DFT results

LDA gives Li2MgBr4 [Cmmm] a computed band gap E_g of 4.47 eV.
HSE06 gives PdSiSe3 [C2/m] (uniaxial strain ∥ [100]: -1%) a computed band gap E_g of 1.82 eV.
DD-RSH-CAM gives LiAlO2 [P63/mmc] a computed band gap E_g of 7.65 eV.
In experiments on W0.75Mo0.25S2 (alloy, P63/mmc), the optical gap is 1.9 eV (1 layer, reflectance contrast at room temperature). HSEsol gives ordered W0.75Mo0.25S2 [Imm2] (biaxial ε_∥ = -3%, (010) plane) a computed band gap E_g of 1.59 eV.
LAK gives ordered Sc0.6In0.2Al0.2N [R3m] (biaxial ε_∥ = +1.5%, (10-10) plane) a computed band gap E_g of 1.52 eV.
HSE06 gives Mo2Co5Rh [Amm2] (biaxial ε_∥ = +3%, (010) plane) a computed band gap E_g of 0.00 eV.
HSE03 predicts that NiAg2Cu2Al5 [Cm] has a computed band gap E_g of 0.00 eV.
DD-r²SCANH predicts that C6Al2Cl10N2S4 [P-1] (uniaxial strain ∥ [001]: -2%) has a computed band gap E_g of 2.50 eV.
In experiments on CoPt (P4/mmm), the band gap is 0 eV (metallic, no gap). optPBE-vdW predicts that CoPt [Amm2] has a computed band gap E_g of 0.00 eV.
PBEsol predicts that Ba9Ge4O [I4/m] (uniaxial strain ∥ [001]: +1.5%) (remark: doubtful: the gap is so narrow that the bands may be crossed or inverted) has a computed band gap E_g of 0.06 eV.
LDA predicts that LiHg2TlSe4 [I-42m] (remark: doubtful: the gap is so narrow that the bands may be crossed or inverted) has a computed band gap E_g of 0.05 eV.
rev-vdW-DF2 predicts that HfSnSe2Te2 [Pm] (biaxial ε_∥ = -1%, (001) plane) has a computed band gap E_g of 0.00 eV.